Calculations on orthorhombic Ag$_{3}$FeF$_{7}$ in Cmmm, orthorhombic (+1.8% shear strain between [100] and [001]) with DFT-PBEsol yield a density of states within about 0.4 eV of the Fermi level of 0.537 states/eV per atom, a spin polarisation near the Fermi level of 35.68 %, a largest spin moment on one atom of 3.981 μB, an energy relative to the unstrained cell of 0.081 meV/atom and a shear stress of 0.137 GPa. With rev-vdW-DF2, we obtain for monoclinic CoFCl in P2$_{1}$/m, monoclinic (spins parallel) a lattice constant a of 5.119 Å, a lattice constant b of 3.324 Å, a lattice constant c of 5.814 Å, a density of 3.968 g/cm³ and a mean distance to the nearest neighbour of 2.122 Å. With DFT-PBEsol, we obtain for BiRuO3 in Pm-3m a net moment of 0.2 μB per atom. With DFT-PBEsol, we obtain for cubic NbGaBa$_{2}$O$_{6}$ in Fm-3m, cubic a lowest optical phonon at the zone centre (negative if imaginary) of 125.6 cm⁻¹, a mean electronic relative permittivity of 5.112, a long-wavelength refractive index (mean over directions) of 2.261 and a birefringence (extraordinary less ordinary index) of 0.000. With MS1, we obtain for K2Te5 in C2/m an energy of formation of -0.6 eV per atom. With r2SCAN+SOC, we obtain for niobium gallium carbide MAX phase (-0.5% uniaxial strain along [0001]) a density of states within about 0.2 eV of the Fermi level of 0.425 states/eV per atom, an energy relative to the unstrained cell of 0.240 meV/atom and a uniaxial stress, positive in tension of -0.985 GPa. Calculations on tetragonal InK$_{2}$CsBr$_{4}$ in I4/mmm, tetragonal (at 4 GPa) with hybrid DFT (HSE06) yield a mean electron mass of 0.39 electron masses. With hybrid DFT (HSE06), we obtain for orthorhombic Pb$_{2}$SrBa$_{3}$O$_{8}$ in Amm2, orthorhombic (on the lattice of Ba3SrSn2O8) a mean distance to the nearest neighbour of 2.207 Å and a mean distance from the Pb site to its 6 nearest neighbours of 2.096 Å. With rVV10, we obtain for Sc2Te2ClBr in Cm (remark: without LO-TO splitting) a top optical phonon of 314 cm⁻¹. Calculations on Ba2InSnP in P21/m with MS0 (remark: doubtful: it includes the strain energy of another functional's geometry) yield an energy of formation of -0.9 eV per atom. Calculations on ilmenite nickel titanate (at 8 GPa) with DFT (r2SCAN) yield a lattice constant a of 4.982 Å, a lattice constant c of 13.49 Å, a density of 5.310 g/cm³, a mean distance to the nearest neighbour of 1.890 Å, a shortest distance from O to its first shell of neighbours of 1.863 Å and a longest distance from O to its first shell of neighbours of 2.075 Å. Measurements on NiTiO3 (R-3) at ambient pressure find a density of 5.08 g/cm³. Measurements on NiTiO3 (R-3) at ambient pressure find a = 5.028, c = 13.767 Å (single crystal, 100 K, single-crystal X-ray diffraction). With DFT (LDA), we obtain for tetragonal Ga$_{2}$NiFe in P4/mmm, tetragonal (remark: doubtful: it includes the strain energy of another functional's geometry) an energy of formation of -0.4 eV per atom. With DFT-PBEsol, we obtain for tetragonal Zn$_{2}$Rh$_{4}$TiGe in I4mm, tetragonal a volume of 13 Å³ per atom. With LAK, we obtain for trigonal Sn$_{2}$NiAuCu in P3m1, trigonal (remark: doubtful: it includes the strain energy of another functional's geometry) an energy of formation of 0.1 eV per atom. With DFT-PBEsol, we obtain for rhombohedral In$_{2}$Sc$_{2}$BN$_{5}$ in R3m, rhombohedral (at 20 GPa) a theoretical smallest direct gap of 2.083 eV. With DFT-PBEsol, we obtain for vacancy-ordered double perovskite Rb$_{2}$SeBr$_{6}$ an energy of formation of -1.1 eV per atom. With DFT (LDA), we obtain for tetragonal CuV in P4/mmm, tetragonal a density of states within about 0.2 eV of the Fermi level of 1.075 states/eV per atom and a mean Fermi velocity of 4.099 10⁵ m/s. With DFT (r2SCAN), we obtain for WCu2Al8 in C2/m a volume of 15 Å³ per atom. Calculations on monoclinic Ga$_{3}$Ni$_{2}$Y$_{2}$ in C2/m, monoclinic with DFT (LDA) yield a density of states within about 0.2 eV of the Fermi level of 0.712 states/eV per atom. Calculations on tetragonal CrCs$_{2}$ClBr$_{5}$ in I4mm, tetragonal (+2.4% biaxial strain in the (001) plane, other dimensions held) with rev-vdW-DF2+U yield a density of states within about 0.2 eV of the Fermi level of 1.350 states/eV per atom, a spin polarisation near the Fermi level of 16.61 % and a largest spin moment on one atom of 3.131 μB. With SevenNet-l3i5 (machine-learned potential), we obtain for Cd4SSeTe2 in P-4m2 a shear modulus (Hill average) of 12.87 GPa, a Young's modulus (Hill average) of 34.86 GPa, an elastic constant C11 of 61.28 GPa, an elastic constant C12 of 23.60 GPa, an elastic constant C13 of 34.80 GPa and an elastic constant C33 of 49.81 GPa. With TPSSh, we obtain for CsGaSe2 in Immm (at 8 GPa) a theoretical smallest direct gap of 2.885 eV and a median energy of the optical transitions of 6.866 eV. With hybrid DFT (HSE06), we obtain for monoclinic Ta$_{2}$Se$_{3}$ in P2$_{1}$/m, monoclinic (-3% biaxial strain in the (001) plane) a theoretical band gap of 0.0 eV. With DFT (r2SCAN), we obtain for tetragonal MgNa$_{2}$H$_{4}$ in I4/mmm, tetragonal (remark: doubtful) a hole mass (harmonic mean over directions) of 1.043 m_e, an elastic constant C11 of 65.31 GPa, a Poisson's ratio (Hill average) of 0.188, a transverse speed of sound in a polycrystal of 4.229 km/s and an elastic Debye temperature of 602.1 K. Calculations on hexagonal strontium nickelate with vdW-DF yield a theoretical band gap of 1.0 eV. With WC, we obtain for Mg3CuO4 in Cmmm (remark: doubtful: it includes the strain energy of another functional's geometry) an energy of formation of -2.3 eV per atom. Calculations on Mg2Y2MnS6 in No. 12 with TASK yield a largest spin moment on one atom of 4.560 μB. Calculations on alpha-Ga2O3 in R-3c (+4.5% shear strain between [11-20] and [1-100]) with hybrid DFT (HSE06) yield an onset of strong absorption (10 per μm) of 5.623 eV, a reflectance at 589 nm of 9.749 %, a refractive index at 589 nm of 1.908, an extinction coefficient at 589 nm of 0.000, a refractive index at 193 nm of 2.168 and an extinction coefficient at 193 nm of 0.246. In the lab, Ga2O3 (R-3c) shows a refractive index of 2.01 (film, 269 nm, at 633 nm, spectroscopic ellipsometry). With SCAN+rVV10, we obtain for trigonal Sn$_{2}$NbS$_{2}$Se$_{4}$ in P3m1, trigonal (+2.4% biaxial strain in the (0001) plane) (remark: doubtful) an energy relative to the unstrained cell of 10.52 meV/atom. With r2SCAN-L, we obtain for orthorhombic Al$_{5}$AuMoNb in Pmm2, orthorhombic an energy of formation of -0.4 eV per atom. With DFT (r2SCAN), we obtain for tetragonal In$_{4}$RhIr in P4/mmm, tetragonal an energy of formation of -0.3 eV per atom. Calculations on triclinic C$_{22}$H$_{24}$S$_{2}$ in P-1, triclinic (at 1 GPa) with HSE06+D3 (remark: doubtful) yield a hole mass (harmonic mean over directions) of 2.754 m_e.